Computed values

Formula & Space group & Case & Functional & Remark & Net magnetic moment [μB per atom] & experimental value \\
\hline
Hf$_{2}$MoWFe$_{8}$ & P3m1 & - & DFT (r2SCAN) & - & 1.4 & - \\
CoPd(11$\bar{2}$0) surface & P$\bar{6}$m2 & 6.6 Å thick & DFT (PBEsol) & - & 1.1 & - \\
B2 NiMn(110) surface & - & 12.2 Å thick & DFT (PBEsol) & - & 2.2 & - \\
NiFe & R-3m & (11-20) surface, 8.8 Å film & PW91 & - & 1.7 & - \\
GdNi$_{5}$ & P6/mmm & - & DFT (PBEsol) & - & 1.4 & saturation moment per atom 1.033 μB \\
Ti$_{4}$Fe$_{3}$Co & Im$\bar{3}$m & - & DFT (PBEsol) & - & 0.1 & - \\
Co & Fm-3m & (110) surface, 8.7 Å film & DFT (PBEsol) & - & 1.7 & - \\
Ta$_{2}$TiVSe$_{8}$ & C2/m & - & DFT (r2SCAN) & - & 0.2 & - \\
MnBi & P6$_{3}$/mmc & - & DFT (PBE) & - & 1.7 & saturation moment per atom 1.98 μB (0 K) \\
1T-CrTe$_{2}$ & - & 2D form, 1 layer thick & r2SCAN+rVV10 & - & 0.8 & - \\
TaFe & Pm$\bar{3}$m & - & DFT (PBEsol) & - & 0.4 & - \\
Mg$_{2}$Ir$_{5}$CoB$_{2}$ & P4/mbm & - & r2SCAN+rVV10 & - & 0.3 & - \\
Ni$_{3}$Fe & - & (111) slab, approximately 8 Å thick & revPBE & - & 1.2 & - \\
TiMo$_{3}$C$_{4}$ & P$\bar{6}$m2 & - & DFT (PBEsol) & - & 0.1 & - \\
Co$_{3}$Ge$_{2}$(11$\bar{2}$0) surface & P$\bar{6}$m2 & 5.8 Å thick & DFT (PBE) & - & 0.5 & - \\
Cr$_{3}$Si(110) surface & Fm$\bar{3}$m & 6.0 Å thick & DFT (PBEsol) & doubtful & 0.5 & - \\
BaSr$_{2}$CdFe$_{2}$O$_{6}$ & Cm & - & DFT (r2SCAN) & - & 0.6 & - \\
PdNi(11$\bar{2}$0) surface & R$\bar{3}$m & 5.3 Å thick & DFT (PBEsol) & - & 0.6 & - \\
TiNbO4 & P21/c & (001) surface, 5.1 Å film & DFT (PBE) & doubtful & 0.2 & - \\
Co$_{6}$Ni$_{2}$SiGe$_{3}$ & Pm & - & DFT (PBEsol) & - & 0.2 & - \\
CoCu & P$\bar{6}$m2 & - & DFT (PBE) & - & 0.8 & - \\
VSnS$_{3}$Se & P2$_{1}$/m & 2D form, 1 layer thick & PBE+D3(BJ) & - & 0.1 & - \\
FeO(101) surface & P4$_{2}$/mmc & 7.4 Å thick & DFT (PBE) & not the ground state & 1.5 & - \\
NaGdO$_{2}$(001) surface & I4$_{1}$/amd & 5.3 Å thick & DFT (PBE) & - & 1.8 & - \\
CdCl2-type CoCl$_{2}$ & R$\bar{3}$m & 2D form, 2 ML & DFT-LDA & - & 1.0 & - \\
marcasite FeTe2 & Pnnm & (001) surface, 7.7 Å film & optB88-vdW & - & 0.3 & - \\
GeCr$_{2}$SiTe$_{6}$ & R3 & - & HSEsol & - & 0.6 & - \\
Mn$_{2}$NiAuSb$_{2}$(11$\bar{2}$0) surface & R3m & 4.3 Å thick & DFT (PBE) & - & 1.5 & - \\
CoFe(10$\bar{1}$0) surface & R$\bar{3}$m & 4.3 Å thick & DFT (PBEsol) & - & 2.2 & - \\
KMgNiO$_{6}$I & P312 & - & DFT (r2SCAN) & - & 0.2 & - \\
MnAl & P4/mmm & - & DFT (PBEsol) & - & 1.1 & - \\
FePt & - & (110) film, about 8 Å thick, with Co for the outermost Fe & WC & - & 1.4 & - \\